## B2PSb (Pmc2_1, #26)
CAM-B3LYP results
theoretical band-gap energy: 3.86 eV

## Rh7Co (I4/mmm, #139)
DFT-HSE06 results
theoretical band-gap energy: 0.00 eV

## PbSb2O6 (P-31m)
HSE06@PBE results
theoretical band-gap energy: 3.24 eV
experiment: band gap = 3.54 eV (powder, UV-vis diffuse reflectance)

## RuRhNi2Cu8 (I4/mmm, #139)
DFT-HSE06 results
theoretical band-gap energy: 0.00 eV

## CaSe2 (C2/c, #15)
optB88-vdW results
theoretical band-gap energy: 0.29 eV

## ordered HgSe0.8Te0.2 (P3m1, #156)
DFT-HSE06 results
theoretical band-gap energy: 0.00 eV

## Na6H4ClF (C2/m, #12)
DSH results
theoretical band-gap energy: 6.81 eV

## InGaZnO4 (R3m, #160), +0.5% (10-10) biaxial strain
TASK results
theoretical band-gap energy: 2.67 eV
experiment: unstrained InGaZnO4 (R-3m): band gap = 3.27 eV (powder, optical gap)

## La2MnCo3P4 (P-4m2, #115)
SCAN+rVV10 results
theoretical band-gap energy: 0.00 eV

## ScSb3Se6 (R-3m, #166), +1% (0001) biaxial strain
DFT-HSE06 results
remark: doubtful
theoretical band-gap energy: 0.40 eV

## Li2Se (Pn-3m, #224)
DFT-r2SCAN results
theoretical band-gap energy: 3.02 eV

## ordered SnPbSe0.5Te1.5 (Cmmm, #65), under 2 GPa
DFT-PBEsol results
theoretical band-gap energy: 0.00 eV